| formula | space group | case | functional | result | experiment |
|---|---|---|---|---|---|
| B2NP | P3m1 | at 3 GPa | DFT (r2SCAN) | lattice parameter a 2.877 angstrom; cell length c 4.840 angstrom; ρ_calc 3.189 g/cm^3; mean nearest-neighbour distance 1.690 angstrom; distance from nitrogen to the closest atom in its first coordination shell 1.595 angstrom; distance from nitrogen to the furthest atom in its first coordination sphere 1.733 angstrom | - |
| rock-salt SrTe | Fm-3m | - | HSE06@PBE | theoretical minimum direct energy gap 3.237 eV | smallest direct gap = 3.6 eV (optical spectroscopy) |
| RhNiAg₂ | P4/mmm, no. 123 | - | MACE-MPA-0 (machine-learned potential) | cell volume per atom 15.2 A^3/atom | - |
| rock-salt PbSe | Fm-3m | -1.5% biaxial strain in the (111) plane, other dimensions held | PBE0 | theoretical bandgap 1.11 eV | unstrained PbSe (Fm-3m): band gap = 0.27 eV (powder, diffuse reflectance) |
| Na2Te | Fm-3m | +1.6% uniaxial strain along [110] | DFT (PBEsol) | polycrystalline shear modulus in the Voigt-Reuss-Hill approximation 11.56 GPa; E_Hill 29.06 GPa; strain energy per atom 0.646 meV per atom; longitudinal stress in uniaxial tension (+) or compression (−) 0.482 GPa; ν_VRH 0.257 | - |
| B1 sodium hydride | - | - | PBE0@PBE | theoretical minimum direct energy gap 6.515 eV | - |
| AgCuSn2 | P-3m1 | - | DFT (r2SCAN) | minimum optical phonon frequency ω_min at the Γ point (imaginary modes negative) 89.34 cm-1 | - |
| gallium nitride (GaN) | - | (112̄0) in-plane biaxial strain of -1.6% | PET-OMat-S (machine-learned potential) | cell volume per atom 11.5 A^3/atom | unstrained GaN (P63mc): volume = 11.52 Å³/atom (diffraction) |
| HfSiC₂ | P3m1, no. 156 | (0001) in-plane biaxial strain of -0.8% | DFT (PBEsol) | cell volume per atom 12.9 A^3/atom | - |
| Heusler HfPd₂Al | - | - | DFT (PBEsol) | cell volume per atom 16.0 A^3/atom | - |
| MgZn₂S₂Te | P3m1, no. 156 | in the unit cell of CdZn₂S₂Te | DFT (PBEsol) | directional harmonic mean hole mass ⟨1/m_h*⟩⁻¹ 0.255 mₑ | - |
| CaMg2N2 | P-3m1 | -1.6% biaxial strain in the (0001) plane | hybrid DFT (HSE06) | theoretical minimum direct energy gap 3.424 eV | unstrained CaMg2N2 (P-3m1): band gap = 3.25 eV (powder, optical reflectance) |